Calculated properties

Crystal, Space group, Case, Functional, Remark, Result, expt.
orthorhombic Sc2VCr2Ge4, Pnma, -, DFT-r2SCAN, -, density 6.04 g/cm³; energy above competing phases -8 meV/atom; cohesive energy 4.46 eV/atom; states at Fermi level 0.50 per eV per atom, -
monoclinic YMoAlC, C2/c, -, DFT-r2SCAN, -, density 5.75 g/cm³; energy above competing phases 10 meV/atom; cohesive energy 5.70 eV/atom; states at Fermi level 0.33 per eV per atom, -
trigonal CsBa2Au2Bi, P-3m1, (0001) slab, r2SCAN+rVV10, -, ionization energy 1.7 eV, -
orthorhombic Cu2BeO3, Cmc21, -, a test of r2SCAN+U's magnetic order (no splitting calculated), not an altermagnet, mean altermagnetic splitting in HSE06 0.000 eV, -
cubic CrMn, Pm-3m, -, DFT-r2SCAN, -, volume 14 Å³/atom, -
rhombohedral W4Sb2Se11, R3, -, optB86b-vdW, -, formation energy -0.4 eV/atom, -
hexagonal ScMgCCl, P63mc, (0001) slab, DFT-r2SCAN, may be polar, surface energy 0.7 J/m2, -
monoclinic Ti2(CN2)N2, C2/m, -, r2SCAN+rVV10, -, volume 12 Å³/atom, -
hexagonal ThPH, P63/mmc, -, DFT (LDA), -, formation energy -1.3 eV/atom, -
monoclinic Ba2NiCoN2, C2/m, "double counting: fixed, bands: pbesol, kelvin: 600", "PBEsol+DMFT at 600 K with a fixed double counting, paramagnetic", -, "paramagnet's gap by DMFT 0.0 eV; mass enhancement by DMFT 3.60; electronic heat capacity coefficient γ by DMFT, per formula unit 72.2 mJ/(mol K²); paramagnet's largest lasting local moment along one axis by DMFT 1.36 μB; largest instantaneous local moment along one axis by DMFT 1.80 μB", -
Mo3CrC3, Amm2, -, DFT-r2SCAN, -, volume 11 Å³/atom, -
tetragonal La5Ni2As, I4/mcm, -, DFT-r2SCAN, -, net magnetic moment 0.0 μB/atom, -
monoclinic CaY2HfSe6, P21/c, -, DFT-r2SCAN, -, net magnetic moment 0.0 μB/atom, -
YCuZrS4, Imma, -, DFT-r2SCAN, -, computed least direct gap 0.14 eV, -
HfInGa2, P4/mmm, -, DFT-r2SCAN, -, formation energy -0.1 eV/atom, -
monoclinic CrFeNi2, C2/m, -, DFT-r2SCAN, -, density 8.13 g/cm³; energy above competing phases 84 meV/atom; cohesive energy 4.37 eV/atom; states at Fermi level 0.45 per eV per atom, -
tetragonal MnIrAl2, P4/mmm, -, DFT-r2SCAN, -, net magnetic moment 0.7 μB/atom, -
tetragonal Fe7Al8, P4/mmm, "double counting: fixed, bands: pbesol, kelvin: 600", "PBEsol+DMFT at 600 K with a fixed double counting, paramagnetic", -, "paramagnet's gap by DMFT 0.0 eV; mass enhancement by DMFT 2.19; electronic heat capacity coefficient γ by DMFT, per formula unit 118.9 mJ/(mol K²); paramagnet's largest lasting local moment along one axis by DMFT 0.96 μB; largest instantaneous local moment along one axis by DMFT 1.90 μB", -
Ga2O3, Ia-3, -, r2SCAN+U, -, volume 10 Å³/atom, "Ga2O3 (C2/m): volume 10.44 Å³/atom (273 K, diffraction)"
La2NiSnS6, P21/c, -, r2SCAN+rVV10, -, computed band gap 0.9 eV, -
CsZr3F13, R-3m, -, DFT-HSE06, -, computed band gap 8.0 eV, -
stannite Ag2CdGeSe4, I-42m, -, the RPA on formation and cohesion (on r2SCAN's orbitals), -, cohesive energy by the RPA 2.83 eV per atom; formation energy by the RPA -0.35 eV per atom, -
Sr5O4, P4/nmm, -, DFT-r2SCAN, -, volume 21 Å³/atom, -
rhombohedral Pa2AsS, R-3m, -, DFT-r2SCAN, -, net magnetic moment 0.0 μB/atom, -